We ran hybrid DFT (HSE06) on the (001) facet of Cu$_{3}$Nb$_{2}$O$_{8}$ (space group P$\bar{1}$) (thickness t = 11.5 Å) (remark: not the ground state) and found that its computed band gap E$_{g}$ is 3.01 eV. Measurements on Cu3Nb2O8 (P-1) find a band gap of 2.5 eV (film, 145 nm, 295 K, UV-vis absorption edge). When Fe$_{5}$CoPd$_{2}$Pt$_{2}$ (space group Pmm2) is calculated with r2SCAN+rVV10, the computed band gap E$_{g}$ is 0.00 eV. When Ir$_{5}$Rh$_{4}$ (space group Immm) is calculated with r2SCAN+D3(BJ)-ATM+SOC, the computed band gap E$_{g}$ is 0.00 eV. When InGa$_{5}$TeSe$_{5}$ (space group Cm) is calculated with HSE06+D3, the computed band gap E$_{g}$ is 1.57 eV. We ran hybrid DFT (HSE06) on the (110) facet of RuOsTe$_{4}$ (space group P2/m) (thickness t = 9.6 Å) and found that its computed band gap E$_{g}$ is 0.95 eV. When In$_{2}$TiSe$_{3}$ (space group P2$_{1}$/m) is calculated with r2SCAN+rVV10, the computed band gap E$_{g}$ is 0.00 eV. When ZrAu$_{2}$Ga (space group Fm$\bar{3}$m) is calculated with HISS, the computed band gap E$_{g}$ is 0.00 eV. When K$_{2}$HgCl$_{4}$ (space group C2/m) is calculated with DFT (LDA), the computed band gap E$_{g}$ is 2.25 eV. We ran HSE06+D3(BJ) on a nanosheet of NbOBr$_{2}$ (niobium oxide dibromide) (space group P$\bar{1}$) (1L) and found that its computed band gap E$_{g}$ is 1.85 eV. When the (010) facet of Ca$_{3}$Ga$_{4}$Al$_{2}$ (space group C2/m) (thickness t = 6.6 Å) is calculated with DFT (LDA), the computed band gap E$_{g}$ is 0.00 eV. We ran DFT-PBEsol on the (100) facet of MgSbSe$_{2}$I (space group C2/m) (thickness t = 13.2 Å) and found that its computed band gap E$_{g}$ is 0.84 eV. When the (11$\bar{2}$0) facet of AuCu$_{5}$Sn$_{6}$ (space group P$\bar{3}$1m) (thickness t = 7.2 Å) is calculated with HISS, the computed band gap E$_{g}$ is 0.00 eV. We ran hybrid DFT (HSE06) on the (100) facet of Mo$_{3}$CoNi$_{2}$Si$_{3}$ (space group Imm2) (thickness t = 7.4 Å) and found that its computed band gap E$_{g}$ is 0.00 eV. We ran DFT (r2SCAN) on Ca3FeO4 (space group Pm-3m) (remark: doubtful: the run may have ended in a false, metastable or unconverged electronic or spin state) and found that its computed band gap E$_{g}$ is 0.00 eV. When a sheet of Pd2GeO6 (space group C2/m) (2 layers) is calculated with rVV10, the computed band gap E$_{g}$ is 1.30 eV. We ran DFT-PBEsol on a (110) film of MnFe2PdNi2 (about 7 Å thick) and found that its computed band gap E$_{g}$ is 0.00 eV. We ran hybrid DFT (HSE06) on the (100) facet of IrZn$_{8}$ (space group I4/mmm) (thickness t = 12.2 Å) and found that its computed band gap E$_{g}$ is 0.00 eV. When TiAl$_{2}$ (space group P2/m) is calculated with hybrid DFT (HSE06), the computed band gap E$_{g}$ is 0.00 eV. We ran HSE03 on Ru3Pt2Ni (space group Cm) and found that its computed band gap E$_{g}$ is 0.00 eV. We ran DFT (r2SCAN) on the (100) facet of Pt$_{4}$Ni$_{3}$Ga (space group I4/mmm) (thickness t = 9.6 Å) and found that its computed band gap E$_{g}$ is 0.00 eV. We ran hybrid DFT (HSE06) on a thin (111)-oriented layer of V (vanadium) (with a thickness of about 8 Å) and found that its computed band gap E$_{g}$ is 0.00 eV. We ran BEEF-vdW on the (100) surface of RhNiP (space group P4/nmm) (5.2 Å film) (remark: doubtful: so small a gap may close between the k-points) and found that its computed band gap E$_{g}$ is 0.02 eV. We ran DFT (r2SCAN) on the (110) facet of Ti$_{3}$MnPd$_{4}$ (space group P4/mmm) (thickness t = 8.7 Å) and found that its computed band gap E$_{g}$ is 0.00 eV. We ran HSEsol on the (010) facet of Al$_{2}$O$_{3}$ (alumina) (space group C2/c) (thickness t = 11.5 Å) and found that its computed band gap E$_{g}$ is 5.25 eV. When bulk Al2O3 (phase not stated) is measured, the band gap is 8.8 eV (approximate).